formula  symmetry  case  measured  method  remark  result
ordered GaP$_{0.6}$As$_{0.4}$  Cm  -  GaP0.6As0.4 (alloy, F-43m): band gap 2.1 eV (300 K)  HSE06  -  theoretical electronic band gap 2.1 eV
Ag$_{3}$Pd$_{3}$Sn$_{2}$  Pm  -  -  AM05  doubtful: it includes the strain energy of another functional's geometry  enthalpy of formation -0.3 eV/atom
FeCoB2  Imma  -  -  PET-OMat-S (machine-learned potential)  -  average volume per atom 8 Å³ per atom
AlGaN2  P3m1  -  -  PBEsol  -  elastic modulus C$_{33}$ 382.9 GPa; elastic modulus C$_{44}$ 97.50 GPa; isotropic Poisson ratio (VRH) 0.259; hardness (Vickers, empirical estimate) 17.05 GPa; polycrystalline longitudinal elastic wave velocity v$_{l}$ 8.551 km s⁻¹; transverse sound velocity v$_{t}$ of the polycrystalline aggregate 4.880 km s⁻¹
NiTiO3  R3c  -  -  r2SCAN  doubtful  direction-averaged hole mass m$_{h}$ (harmonic mean) 4.015 m_e
ordered Ga$_{0.5}$Al$_{0.5}$P  R3m  -4.5% biaxial strain in the (0001) plane, other dimensions held  -  LDA  -  strain energy 58.12 meV per atom; average in-plane stress (tensile positive) -11.15 GPa
Ga$_{2}$AlN$_{3}$  P3m1  -0.5% biaxial strain in the (0001) plane  -  PBEsol  -  strain along the (0001) plane normal 0.252 %
NbWTi2O8  #8  -  -  r2SCAN+SOC  -  average DOS within approximately ±0.4 eV of the Fermi level 0.147 states/eV per atom
elpasolite (dipotassium sodium hexafluoroaluminate)  -  -  highest zone-centre phonon 590 cm⁻¹ (infrared band)  r2SCAN  without LO-TO splitting  highest-frequency Γ mode without LO–TO splitting 591 cm^-1
VMoSe$_{3}$S  P3m1  on the lattice of WMoSe3S  -  PBEsol  -  N(E$_{F}$) 0.218 states/eV per atom; spin polarization ratio near the Fermi energy -23.71 %; largest on-site spin moment 1.044 μ_B
LiNbBr$_{6}$  R$\bar{3}$  -  -  SevenNet-l3i5 (machine-learned potential)  -  enthalpy of formation -1.1 eV/atom
GeSnSe4  -  sheet, +1.6% biaxial strain in its plane  -  r2SCAN  -  EA 5.7 eV
KLiAu2S2  Amm2  +1.6% biaxial strain in the (001) plane  -  GW (G0W0@PBE)  -  theoretical electronic band gap 2.9 eV
half-Heusler MgCuSb  -  -  a = 6.15 Å  PBEsol  -  ρ$_{calc}$ 5.938 g cm⁻³; average nearest-neighbour interatomic distance 2.670 Å; a-axis lattice constant 6.167 Å; avg. NN distance at the Sb site (4 neighbors) 2.670 Å
FeCo$_{2}$NiB$_{2}$  Cm  +1.2% shear strain between [010] and [100]  -  PBEsol  -  average nearest-neighbour interatomic distance 2.097 Å; minimum distance from B to its nearest neighbors 2.085 Å; maximum distance from B to its first-shell neighbors 2.138 Å
ScTaFe$_{4}$  P6$_{3}$mc  -  -  PET-OMat-S (machine-learned potential)  -  lowest zone-center optical phonon frequency (negative if imaginary) 78.65 cm^-1
ordered Cd$_{0.5}$Hg$_{0.5}$S  R3m  -  -  PBEsol  -  ρ$_{calc}$ 6.217 g cm⁻³; average nearest-neighbour interatomic distance 2.536 Å; a-axis lattice constant 4.149 Å; c 40.55 Å; avg. NN distance at the Hg site (4 neighbors) 2.546 Å
HgCrV$_{3}$O$_{10}$  C2/m  -  -  PBE+U  -  enthalpy of formation -2.0 eV/atom
Tl$_{3}$TaSe$_{4}$ (thallium tantalum selenide)  I$\bar{4}$3m  -  -  GW (G0W0@PBEsol)  -  theoretical direct gap E$_{g}$,dir 2.945 eV
ordered InGa$_{0.5}$Al$_{0.5}$O$_{3}$  R3  +2.4% biaxial strain in the (0001) plane  -  SevenNet-l3i5 (machine-learned potential)  -  strain energy 14.88 meV per atom; average in-plane stress (tensile positive) 8.615 GPa
SnGeSe2  Pmc21  +1.5% biaxial strain in the (001) plane, other dimensions held  -  HSE06@PBE  -  theoretical direct gap E$_{g}$,dir 1.212 eV
AgCuO$_{4}$  Amm2  -  -  r2SCAN  -  average DOS within approximately ±0.2 eV of the Fermi level 0.671 states/eV per atom
Hg$_{3}$STe$_{2}$  P3m1  +1.5% uniaxial strain along [0001], other dimensions held  -  PBEsol  -  strain energy 1.632 meV per atom; uniaxial normal stress (compression negative) 1.129 GPa
MnBi (manganese bismuth)  P6$_{3}$/mmc  +1.2% biaxial strain in the (0001) plane  unstrained MnBi (low-temperature phase, NiAs type, P63/mmc): band gap 0 eV (metallic, no gap)  r2SCAN  -  theoretical electronic band gap 0.0 eV
alpha-quartz silica  P3$_{2}$21  -  -  PBE  doubtful  direction-averaged hole mass m$_{h}$ (harmonic mean) 3.631 m_e
HfSSe  P3m1  -  -  PBEsol  doubtful: it includes the strain energy of another functional's geometry  enthalpy of formation -1.5 eV/atom
TaWMo$_{2}$P$_{4}$  Pmm2  -  -  PET-OMAD-S (machine-learned potential)  -  average volume per atom 14 Å³ per atom
rock salt titanium nitride  Fm$\bar{3}$m  -  shear modulus 173 GPa (Brillouin scattering), Young's modulus 450 GPa (298 K), C11 631 GPa (cubic), C12 165 GPa (cubic)  AM05  -  average DOS within approximately ±0.2 eV of the Fermi level 0.401 states/eV per atom; average v$_{F}$ 7.358 10⁵ m/s; Voigt–Reuss–Hill shear modulus 197.4 GPa; Hill Young's modulus E$_{H}$ 486.9 GPa; elastic modulus C$_{11}$ 646.7 GPa; elastic modulus C$_{12}$ 132.4 GPa
ordered In$_{0.375}$Ga$_{0.625}$Te$_{0.375}$Se$_{0.625}$  P3m1  -1.5% biaxial strain in the (0001) plane  -  PBE+D3(BJ)  -  average volume per atom 28 Å³ per atom
RuCo$_{2}$Ni  P4/mmm  -  -  PBEsol  -  magnetic moment per atom 0.9 Bohr magnetons per atom
InScAl$_{2}$O$_{6}$  P2$_{1}$/c  +0.5% biaxial strain in the (001) plane  -  HSE06  -  theoretical direct gap E$_{g}$,dir 3.401 eV
ordered In$_{0.5}$Ga$_{0.5}$AlO$_{3}$  Cm  +1.5% biaxial strain in the (010) plane  -  PBEsol  -  theoretical electronic band gap 2.5 eV